Simulation summary

SrSnGe₂ (space group P4/mmm), wavelength: 532, thickness: 10 by DFT-PBEsol → least plasma energy over polarisations 5.98 eV, ratio of the second-greatest to the greatest of the three principal plasma energies 1, reflectance at 532 nm 80 %, plasmonic quality −ε1/ε2 at 532 nm 1.49, lightness L* 92, redness a* 0.00
BaAuIn₃ (space group I4mm) by DFT-r2SCAN → resistivity at 300 K of a square wire 8 nm wide in r2SCAN 31.5 μΩ cm
Ca₃Tl₂Pb₇H₄ (space group P4/mmm) by r2SCAN+rVV10 → net magnetic moment 0.00 μB per atom
rutile chromium dioxide by r2SCAN+U → density 4.90 g/cm³, energy above competing phases -36 meV/atom, states at Fermi level 0.14 per eV per atom [experimental value: density = 4.89 g/cm³ (rutile, X-ray density)]
ZnBe₂I₄Br₂ (space group P4̄n2) by r2SCAN+rVV10 → volume 32.0 Å³ per atom
Ba2RhPaO6 (space group Fm-3m) by DFT-r2SCAN → volume 14.8 Å³ per atom
Pb₂WO₅ (space group Cc) by DFT-PBEsol → volume 14.8 Å³ per atom
BaPt₂Cd₄ (space group P4₂/mnm) by PBEsol, at 300 K with vibrations → volume at 300 K with vibrations by PBEsol 22.25 Å³ per atom [experimental value: volume = 22.34 Å³/atom (293 K, diffraction)]